DFT results

HfSnS4 (Imma) was studied in PBEsol, where its calculated smallest direct gap equals 0.173 eV.
Experiment gives MgGeN2 (Pna21) a band gap of 4.28 eV (film, optical transmittance). Within HSEsol, MgGeN₂ (R3m) is found to have a calculated smallest direct gap of 1.403 eV.
Si₇C₄Ge₃ (R3m) (at a pressure of 3 GPa) was studied in PBE, where its calculated band gap Eg equals 0.00 eV.
SnZn4S5 (I-4m2) was studied in PET-MAD-S 1.6 (machine-learned potential) (remark: without LO-TO splitting), where its highest optical phonon frequency at Γ equals 323 cm^-1.
Cr₂NbHf₂C₅ (R3m) (non-spin-polarized) was studied in r²SCAN (remark: doubtful: it includes the strain energy of another functional's geometry), where its energy relative to the FM-initialized state equals 525.4 meV per Cr atom.
Sn₂HfSe₆ (P3̄m1) (at the lattice parameters of HfPt₂Se₆) was studied in rev-vdW-DF2, where its mean nearest-neighbor separation equals 2.673 angstrom and its average distance from the Sn site to its 6 nearest neighbors equals 2.685 angstrom.
An atomically thin sheet of PtS₂ (biaxial strain ε∥ = +4%) was studied in GFN1-xTB (tight binding), where its electron effective mass m* equals 0.79 m0.
Within PBE, NbMoS2Se2 (P-6m2) is found to have an electronic density of states near the Fermi level (within about 0.2 eV) of 0.460 states/eV per atom.
Experimentally, unstrained Cr2CdS4 (normal cubic spinel, Fd-3m) has an ordered moment of 3 μB (single crystal, for Cr, 2 K, SQUID magnetometry). Within HSEsol, Cr₂CdS₄ thiospinel (at the lattice parameters of MnCr₂S₄) is found to have a max. atomic spin moment ms of 3.100 Bohr magnetons.
TaTi (Cmmm) (uniaxial strain ε = -2.4% along [100]) was studied in PBE, where its volume equals 17.6 Å³/atom.
WHfO₄ (P2₁) ((001)-plane biaxial strain: +3%) was studied in PBE, where its total energy per atom referenced to zero strain equals 18.51 meV per atom and its mean in-plane stress σ∥ (positive = tensile) equals 9.405 GPa.
Within r²SCAN, Ga₃InSb₄ (Amm2) is found to have a volume of 30.4 Å³/atom.
W₃MoS₈ (Imm2) ((001)-plane biaxial strain: +1.6%) was studied in optB88-vdW, where its hole eff. mass (directional harmonic avg.) equals 0.680 m0.
Ti2Si3C3Sn2 (R3m) was studied in rVV10 (remark: doubtful: it includes the strain energy of another functional's geometry), where its formation enthalpy equals 0.37 eV atom⁻¹.
IrAl2 (Fm-3m) was studied in PBEsol, where its electronic density of states near the Fermi level (within about 0.2 eV) equals 0.419 states/eV per atom and its average Fermi velocity equals 8.474 10⁵ m/s.
MnFeNi2 (Pmmm) was studied in PET-OMat-S (machine-learned potential) (remark: not the ground state; doubtful: it relaxed to a cell whose proportions differ from the given one's by over 8%), where its incompressibility equals 130 GPa.
InB₅N₄Sb₂ (Cm) was studied in rev-vdW-DF2 (remark: doubtful: the cells may differ in a second way, such as a distortion that only some of them made, so their differences needn't come from the stated change), where its average distance from the Sb site to its 3 nearest neighbors equals 2.377 angstrom.
Within r²SCAN, MoHfCN (P3m1) ((0001)-plane biaxial strain: -3.6%) is found to have a strain perpendicular to the (0001) plane of 3.376 %.
SnZrCl₆ (P3̄1m) was studied in optB88-vdW, where its hole eff. mass (directional harmonic avg.) equals 0.741 m0.
Experimentally, FeS2 (Pnnm) has a = 4.447, b = 5.429, c = 3.385 Å (marcasite, single crystal, 160 K, Pnnm setting, single-crystal X-ray diffraction, on the paper's own axes) and a density of 4.89 g/cm³ (marcasite). marcasite FeS₂ (Pnnm) was studied in LDA, where its length of lattice vector a equals 4.348 angstrom, its unit-cell parameter b equals 5.309 angstrom, its cell length c equals 3.327 angstrom, its D_calc equals 5.188 g/cc, its mean nearest-neighbor separation equals 2.181 angstrom and its shortest Fe–neighbor distance in the first coordination shell equals 2.181 angstrom.
Experimentally, SnSSe (alloy, P-3m1) has a band gap of 1.59 eV (nanostructure, diffuse reflectance). Janus SnSSe (P3m1) was studied in PBEsol0, where its calculated band gap Eg equals 2.03 eV.
Within PBEsol, Ge₂Si₃C₃Sn₂ (R3m) ((0001)-plane biaxial strain: +1%) is found to have a length of lattice vector a of 3.626 angstrom, a cell length c of 44.47 angstrom, a D_calc of 4.949 g/cc, a mean nearest-neighbor separation of 2.101 angstrom, a shortest Sn–neighbor distance in the first coordination shell of 2.183 angstrom and a longest Sn–neighbour distance in the first coordination sphere of 2.213 angstrom.
An atomically thin sheet of TaTe₂ (at the lattice parameters of PtTe₂) was studied in PBEsol, where its electronic density of states near the Fermi level (within about 0.2 eV) equals 0.796 states/eV per atom.
Hf₃N₂ (R3m) ((101̄0)-plane biaxial strain: +0.8%) was studied in CHGNet 0.3.0 (machine-learned potential), where its volume equals 14.2 Å³/atom.
Within PW91, Ti₂ZrBa₃O₉ (Pmm2) (at a pressure of 2.5 GPa) is found to have an electron effective mass m* of 0.70 m0.
As measured, GeSe (Pnma) has a band gap of 1.1 eV (orthorhombic distorted rocksalt). Within rev-vdW-DF2, alpha-GeSe (Pnma) is found to have a calculated band gap Eg of 0.60 eV.
Within PET-OMat-S (machine-learned potential), NiPt₃Si₄ (Pm) is found to have a formation enthalpy of -0.61 eV atom⁻¹.
Within PBEsol+D3(BJ), In2Ga5As7 (Cm) (Cm order with 33% unlike pairs) (remark: doubtful: it includes the strain energy of another functional's geometry) is found to have a formation enthalpy of -0.19 eV atom⁻¹.
Within LDA, GeSi3O8 (C2) is found to have a formation enthalpy of -2.71 eV atom⁻¹.
Within PET-OMAD-S (machine-learned potential), WTaC₂ (Pmm2) ((001)-plane biaxial strain: +2%) is found to have a total energy per atom referenced to zero strain of 16.93 meV per atom and a mean in-plane stress σ∥ (positive = tensile) of 12.16 GPa.
Within PBE, LuAlO3 (R3m) (-3% biaxial strain in the (0001) plane) (remark: doubtful) is found to have a longest O–neighbour distance in the first coordination sphere of 1.914 angstrom.
GaV₂N MAX phase was studied in PBEsol, where its volume equals 11.5 Å³/atom.